Calculated properties

WNb2Mo3Co7 (R3m), (11-20) biaxial strain, ε = +0.75% by DFT (r2SCAN) (remark: doubtful) => E_strained − E_unstrained 1.758 meV per atom, average in-plane stress (tensile positive) 2.798 GPa
ReMoS2Se2 (P3m1) by r²SCAN+rVV10 (remark: doubtful: it includes the strain energy of another functional's geometry) => heat of formation -0.56 eV atom⁻¹
ZrSiO4 (F-43m) by DFT-PBEsol => volume per atom 23.3 Å3/atom [expt.: ZrSiO4 (I41/amd): volume = 10.90 Å³/atom (diffraction)]
Ce3ZrO8 (C2/c) by hybrid DFT (HSE06) => calculated bandgap energy 3.56 eV